DFT results

Task: estimate the HSE06 result for HfSSe [C2/m].
Answer: calculated energy band gap 1.1 eV

Task: estimate the BLYP result for Sr₂BN₂I [R3̄m, No. 166].
Answer: calculated energy band gap 2.4 eV

Q: What does vdW-DF give for Be2SnSiN4 [I-42m]?
A: The calculated energy band gap is 3.2 eV.

Task: estimate the LDA result for Al3Ir [P63/mmc].
Answer: calculated energy band gap 0.0 eV

Task: estimate the PBE0@PBE result for Cs₂FI [R3̄m, No. 166] (P = 4.5 GPa).
Answer: calculated energy band gap 5.4 eV

Task: estimate the PBEsol result for AlTaO₄ [Cmmm, No. 65] (P = 3 GPa).
Answer: calculated energy band gap 1.9 eV

Task: estimate the HSE06 result for a two-dimensional (2D) nanosheet of ordered Hf₀.₅Zr₀.₅Se₂.
Answer: calculated energy band gap 1.0 eV

Task: estimate the HSE06@PBE result for ZrGeO₄ [R3̄m, No. 166] (+1.2% [11̄00]/[0001] shear strain).
Answer: calculated energy band gap 6.3 eV

Q: What does HSE06@PBE give for Bi₂OSe₂ [P4/nmm, No. 129]?
A: The calculated energy band gap is 1.0 eV.

Task: estimate the optB88-vdW result for WPCl [P6̄m2, No. 187] (lattice parameters set to WPBr values).
Answer: calculated energy band gap 0.0 eV

Measurements on Mg2Sn (Fm-3m) find a band gap of 0.36 eV (indirect).
Task: estimate the PBE0 result for antifluorite Mg₂Sn [Fm3̄m, No. 225] (remark: doubtful: the run may have ended in a false, metastable or unconverged electronic or spin state).
Answer: calculated energy band gap 0.0 eV

Task: estimate the PBE+U result for otavite (CdCO₃).
Answer: calculated energy band gap 2.9 eV

Q: What does HSEsol give for ordered CdSe₀.₅Te₀.₅ [R3m, No. 160] (ε_biax = +3% in the (0001) plane)?
A: The calculated energy band gap is 1.0 eV.

Task: estimate the PBE+D3(BJ) result for In3GaSe4 [I-42m].
Answer: calculated energy band gap 0.0 eV

Q: What does BLYP give for YScAlN₃ [Imm2, No. 44] (P = 8 GPa)?
A: The calculated energy band gap is 0.7 eV.

Task: estimate the HSE06 result for CdHg2SeTe2 [P3m1] (+1.8% shear strain between [1-100] and [11-20]) (remark: doubtful: the gap is so narrow that the bands may be crossed or inverted).
Answer: calculated energy band gap 0.1 eV

Measurements on In0.5Ga1.5O3 (alloy) find a band gap of 4.55 eV (film).
Task: estimate the r2SCAN result for ordered In₀.₅Ga₁.₅O₃ [R3, No. 146] (biaxially strained by -2.4% in the (0001) plane, cell otherwise fixed).
Answer: calculated energy band gap 3.3 eV

Q: What does PBEsol give for YAl₃O₆ [R3, No. 146] (under uniaxial strain of +1.6% in the [0001] direction)?
A: The calculated energy band gap is 5.0 eV.

Task: estimate the HSEsol result for Al5As4Sb [I-4m2] (+1% biaxial strain in the (001) plane, other dimensions held).
Answer: calculated energy band gap 1.8 eV

Experimentally, unstrained SiC (phase not stated) has a band gap of 3.23 eV (one of several polytypes).
Task: estimate the PBEsol result for SiC [P6₃mc, No. 186] (ε_biax = -0.8% in the (0001) plane).
Answer: calculated energy band gap 1.8 eV

Task: estimate the LDA result for a two-dimensional (2D) nanosheet of GeSe (+2.25% uniaxial strain along the shortest lattice vector).
Answer: calculated energy band gap 0.9 eV

As measured, SrSiN2 (P21/c) has a band gap of 4.2 eV (powder, diffuse reflectance).
Task: estimate the r²SCAN+rVV10 result for SrSiN₂ [P6̄m2, No. 187].
Answer: calculated energy band gap 0.0 eV

Task: estimate the PBEsol result for Pb2SnTiO6 [Fm-3m] (at 3 GPa).
Answer: calculated energy band gap 2.6 eV

When unstrained WMoS4 (alloy, P63/mmc) is measured, the band gap is 1.4 eV (photoluminescence at ambient conditions).
Q: What does GFN1-xTB (tight binding) give for WMoS4 [P-6m2] (+4.5% biaxial strain in the (0001) plane, other dimensions held) (remark: doubtful: it relaxed to a cell whose proportions differ from the given one's by over 8%)?
A: The calculated energy band gap is 0.2 eV.

Q: What does r²SCANh give for anti-Ruddlesden-Popper Sr₄Sb₂O [I4/mmm, No. 139]?
A: The calculated energy band gap is 1.8 eV.

In experiments on unstrained AlN (wurtzite, P63mc), the band gap is 6.02 eV (298 K).
Q: What does PBE0 give for wurtzite AlN [P6₃mc, No. 186] (lattice parameters set to GaN values)?
A: The calculated energy band gap is 5.8 eV.

Task: estimate the GW (G0W0 from PBEsol) result for Zn₂SnSiO₆ [R3, No. 146] (ε_biax = +2.4% in the (0001) plane).
Answer: calculated energy band gap 3.7 eV

Task: estimate the HSE06@PBE result for MgSnO2 [P4/nmm].
Answer: calculated energy band gap 2.2 eV

Task: estimate the PBEsol result for TaReMo₂P₄ [Pmm2, No. 25] (ε_biax = +2% in the (001) plane).
Answer: calculated energy band gap 0.0 eV

Task: estimate the PBEsol result for RbLi₂BaSe₄ [I4mm, No. 107].
Answer: calculated energy band gap 0.0 eV

Task: estimate the PBE result for Ge5SiN8 [Pm] (+2.4% shear strain between [010] and [001]).
Answer: calculated energy band gap 2.3 eV

Q: What does HSE06@PBE give for In₃P₂As [Cm, No. 8] (ε_biax = -1% in the (001) plane)?
A: The calculated energy band gap is 1.0 eV.